Computed values

Calculations on Gd<sub>7</sub>ScMo<sub>12</sub>O<sub>48</sub> (gadolinium scandium molybdenum oxide) in Cm with DFT-r2SCAN yield a ρ of 4.39 g/cc, an energy above the lowest-energy combination of other phases of 18 meV/atom and a cohesive energy per atom of 6.15 eV atom⁻¹.

With the study of adsorption in HSE06+D4 (starting from r2SCAN's structures), we obtain for the (111) facet of Pd<sub>7</sub>Ge (palladium germanide) in Fm-3m (remark: on one of two sides that nearly tie) a ΔE<sub>ads</sub> of H (HSE06-D4) of -0.88 eV and an E<sub>ads</sub>(H) − E<sub>ads</sub>(S) (HSE06+D4) of 0.97 eV.

With DFT-HSE06, we obtain for Li<sub>3</sub>TaO<sub>4</sub> (trilithium tantalate) in P2/c a theoretical band gap of 6.13 eV. As measured, Li3TaO4 (alloy, Fm-3m) has a band gap of 4.65 eV.

Calculations on Ga<sub>2</sub>TeS<sub>2</sub> in Cc with r2SCAN+rVV10 yield a B<sub>0</sub> of 41 GPa.

With DFT-r2SCAN, we obtain for Sr<sub>3</sub>AlO<sub>4</sub>F in I4/mcm a shear elastic modulus of 61 GPa and a tensile modulus of 153 GPa.

Calculations on ilmenite sodium metaniobate with DFT (LDA) yield a shear elastic modulus of 44 GPa and a tensile modulus of 115 GPa.

With r2SCAN+rVV10, against HSE06's band edges, we obtain for Sb on Se's site in SiSe2 in P21/c a donor depth below E<sub>c</sub> of 2.35 eV, an E<sub>A</sub> − E<sub>V</sub> of 1.99 eV, a depth of the defect's deepest level from the nearer band edge of 1.25 eV, a defect luminescence band maximum of 1.77 eV and a classical carrier capture barrier ΔE<sub>b</sub> of 3.60 eV.

With DFT-r2SCAN, we obtain for a neutral V<sub>O</sub> center in GaGeO<sub>3</sub> in P-31m (O-rich limit) a formation energy E<sub>f</sub> of 4.28 eV.

Calculations on CaAs2P in P-1 with r2SCAN+rVV10 yield a ρ of 4.17 g/cc, an energy above the lowest-energy combination of other phases of 27 meV/atom and a density of states at the Fermi energy of 0.03 per eV per atom.

With DFT-HSE06, we obtain for Ba<sub>2</sub>Cu<sub>2</sub>ThTe<sub>5</sub> (barium copper thorium telluride) in C2/m a theoretical band gap of 0.81 eV.

With DFT-r2SCAN, we obtain for MnGe2Se4 in Ama2 an atomic volume of 25.2 Å^3/atom.

With r2SCAN, against HSE06's band edges, we obtain for In on Ti's site in Ba7SrTi8O24 in I4mm an E<sub>A</sub> − E<sub>V</sub> of 0.27 eV and a depth of the defect's deepest level from the nearer band edge of 0.27 eV.

Calculations on Ga<sub>2</sub>Al<sub>2</sub>C<sub>3</sub> (gallium aluminum carbide) in R-3m with DFT-HSE06 yield a net spin moment of 0.00 μB/atom.

With DFT-r2SCAN, we obtain for CsB<sub>3</sub>O<sub>5</sub> (caesium triborate) in P2<sub>1</sub>2<sub>1</sub>2<sub>1</sub> an enthalpy of formation of -2.59 eV atom⁻¹.

Calculations on the (211) facet of GdFeB<sub>4</sub> (gadolinium iron boride) in Pbam with DFT-r2SCAN yield a molecular NH<sub>3</sub> adsorption energy (DFT, r2SCAN) of -1.01 eV.

Calculations on the (011) facet of SnC<sub>6</sub>P<sub>2</sub>H<sub>18</sub>Cl<sub>4</sub> in P2<sub>1</sub>/c with DFT-r2SCAN yield a surface formation energy of 0.06 J/m2.

With DFT-r2SCAN, we obtain for In2GeS in I-42d a lowest antisite pair formation energy of 1.57 eV.

With DFT-r2SCAN, we obtain for interstitial Cl in Mo3Zn2N in P4132 a binding energy of a single interstitial Cl atom of -4.96 eV, a relaxation volume Ω<sub>rel</sub> of an interstitial chlorine atom of 24.2 Å3 and a change in total magnetic moment of the cell on adding one Cl atom of 0.00 μ_B.

With DFT-HSE06, we obtain for CaCdSeS in P3m1 a theoretical band gap of 1.68 eV.

With DFT-r2SCAN, we obtain for the Ca-Cu-Sn compound CaCuSn<sub>3</sub> in Cmmm a ρ of 6.11 g/cc, an energy above the lowest-energy combination of other phases of 29 meV/atom, a cohesive energy per atom of 3.46 eV atom⁻¹ and a density of states at the Fermi energy of 0.30 per eV per atom.

Calculations on ordered ZrGe<sub>0.25</sub>Si<sub>1.75</sub> in P-1 with DFT-r2SCAN yield an atomic volume of 16.9 Å^3/atom.

With DFT-r2SCAN, we obtain for the La-Hg compound LaHg<sub>3</sub> in P6<sub>3</sub>/mmc a net spin moment of 0.00 μB/atom.

Calculations on SiPN<sub>3</sub> in P2<sub>1</sub> with DFT-r2SCAN yield an enthalpy of formation of -0.81 eV atom⁻¹.

With DFT-r2SCAN, we obtain for Zn<sub>7</sub>CoTa<sub>16</sub>N<sub>32</sub> (zinc cobalt tantalum nitride) in P1 a ρ of 9.58 g/cc, an energy above the lowest-energy combination of other phases of 37 meV/atom and a cohesive energy per atom of 6.26 eV atom⁻¹.